Calculated properties

hcp elemental magnesium, 3 GPa
functional: revTPSS
average electron speed at the Fermi level: 9.793 10⁵ m/s

ZrAl3-type MnPd3
functional: PBE
a-axis length: 3.933 angstrom
unit-cell edge length c: 15.67 angstrom
calculated density: 10.26 g/cm^3
mean nearest-neighbour distance: 2.767 angstrom
experiment: a = 3.913, c = 15.496 Å (diffraction)

Mo1 O9 Se2 (space group Cmmm), 9 GPa
functional: PBEsol
density of states N(E) averaged over approximately EF ± 0.4 eV: 0.181 states/eV per atom

germanium(II) selenide, two-dimensional (2D) nanosheet
functional: HSE06
electron affinity: 3.2 eV

BaCd2PSb (space group P3m1)
functional: MACE-MPA-0 (machine-learned potential)
remark: without LO-TO splitting
ω_max(Γ): 198 cm⁻¹

lithium scandium tetrafluoride (space group R-3m)
functional: LDA
theoretical direct band gap: 6.084 eV

GeSi5C5Sn (space group R3), +1% biaxial strain in the (0001) plane
functional: PBEsol
effective mass of electrons: 0.33 mₑ

IrPt5GeSi5 (space group Pm)
functional: PET-OMat-S (machine-learned potential)
remark: without LO-TO splitting
ω_max(Γ): 409 cm⁻¹

Ir1 Mn1 (space group P4/mmm), +1.2% isotropic strain within the (001) plane
functional: SevenNet-l3i5 (machine-learned potential)
mean atomic volume: 13 Å3/atom
experiment: unstrained Ir1 Mn1 (P4/mmm): volume 13.53 Å³/atom (diffraction)

sodium metaniobate (space group Amm2)
functional: PET-OMat-S (machine-learned potential)
mean atomic volume: 13 Å3/atom
experiment: NaNbO3 (Pbcm): volume 11.89 Å³/atom (diffraction)

Hf2 S8 Sn1 Ti1, two-dimensional (2D) nanosheet
functional: PBEsol
E_vac − E_VBM: 6.3 eV

B1 Ga3 N8 Sb4 (space group Pm)
functional: PBEsol
density of states N(E) averaged over approximately EF ± 0.4 eV: 0.198 states/eV per atom

Au (space group Fm-3m), +4.5% biaxial strain in the (001) plane, other dimensions held
functional: PBEsol
density of states N(E) averaged over approximately EF ± 0.2 eV: 0.312 states/eV per atom
average electron speed at the Fermi level: 12.83 10⁵ m/s

BNbSi2 (space group R3m), at 8 GPa
functional: PBE
density of states N(E) averaged over approximately EF ± 0.2 eV: 0.422 states/eV per atom
average electron speed at the Fermi level: 5.217 10⁵ m/s

Ba2FeTaO6 (space group P4/mmm)
functional: MACE-MPA-0 (machine-learned potential)
remark: not the ground state
Hill-averaged shear modulus GH: 80.89 GPa
Young's modulus (Voigt–Reuss–Hill average): 203.8 GPa
c11: 271.9 GPa
c12: 95.58 GPa
c13: 92.93 GPa
c33: 186.1 GPa

sphalerite-type cadmium(II) telluride
functional: SCAN
theoretical direct band gap: 0.967 eV
experiment: band gap 1.56 eV (0 K)

Co3Pt2Si10 (space group I4/mmm)
functional: PBEsol
density of states N(E) averaged over approximately EF ± 0.4 eV: 0.235 states/eV per atom

Sn2GeAl5 (space group P3m1)
functional: PET-MAD-S 1.6 (machine-learned potential)
lowest Γ-point phonon frequency excluding acoustic modes (imaginary reported as negative): 49.59 cm⁻¹

boron monophosphide (space group P63/mmc)
functional: r2SCAN+rVV10
mean atomic volume: 16 Å3/atom
experiment: BP (F-43m): volume 11.68 Å³/atom (diffraction)

BaCl2 (space group Pnma), -0.75% biaxial strain in the (100) plane
functional: MACE-MPA-0 (machine-learned potential)
energy relative to the unstrained structure: 0.513 meV atom⁻¹
direction-averaged in-plane stress σip (positive for tension): -0.362 GPa

Ba1 Nb1 Pt4 (space group F-43m), in the BaZrPt4 lattice
functional: PBEsol
mean nearest-neighbour distance: 2.863 angstrom
average Nb-site bond length (16 nearest neighbors): 3.217 angstrom

Co2 Ni2 Ru1 Si10 (space group I4mm)
functional: GFN1-xTB (tight binding)
remark: doubtful: it relaxed to a cell whose proportions differ from the given one's by over 8%
mean atomic volume: 15 Å3/atom

Ge1 Hf5 N8 (space group I-4)
functional: r²SCAN
average electronic part of the relative permittivity: 7.637
directionally averaged long-wavelength refractive index: 2.764

Rh2Co3Cu3Al8 (space group Pmm2), +3.38% shear strain between [100] and [010]
functional: PBEsol
density of states N(E) averaged over approximately EF ± 0.4 eV: 0.351 states/eV per atom
spin polarisation in the vicinity of the Fermi level: 3.51 %
maximum spin magnetic moment on a single atom: 0.382 μB
energy relative to the unstrained structure: 5.286 meV atom⁻¹
shear stress component: 4.076 GPa

Ag1 Na1 O2 (space group C2/m), shear strain of +3% between the [010] and [100] directions
functional: vdW-DF-C09
lowest Γ-point phonon frequency excluding acoustic modes (imaginary reported as negative): 157.1 cm⁻¹

LiBiZr2Se6 (space group Pmm2), at 2 GPa
functional: PBEsol
theoretical VBM–CBM gap: 0.3 eV

Zr2TiGeO8 (space group Cm), -3.6% biaxial strain in the (010) plane, other dimensions held
functional: r²SCAN
mean nearest-neighbour distance: 1.855 angstrom
min. Zr–1NN distance: 1.915 angstrom
longest Zr bond length in the first coordination shell: 2.167 angstrom

Mn3 Ni2 Si1 (space group Fd-3m)
functional: MACE-MPA-0 (machine-learned potential)
mean atomic volume: 13 Å3/atom

Hg1 Se1 Te2 Zn2 (space group I-4m2)
functional: PBEsol+D3
harmonic mean of the directional hole effective masses: 0.091 mₑ

Ge1 O6 Si2 (space group C2), +2.4% strain along [001], no Poisson relaxation
functional: rigid-ion Morse (force field)
energy relative to the unstrained structure: 1.867 meV atom⁻¹
σ (uniaxial, tension positive): 1.753 GPa

Ba2 O6 Ti1 Zr1 (space group P4/mmm)
functional: PBEsol
remark: without LO-TO splitting
ω_max(Γ): 702 cm⁻¹

rock-salt lead monoselenide, +1.6% isotropic strain within the (110) plane
functional: PET-OMat-S (machine-learned potential)
energy relative to the unstrained structure: 3.708 meV atom⁻¹
direction-averaged in-plane stress σip (positive for tension): 1.215 GPa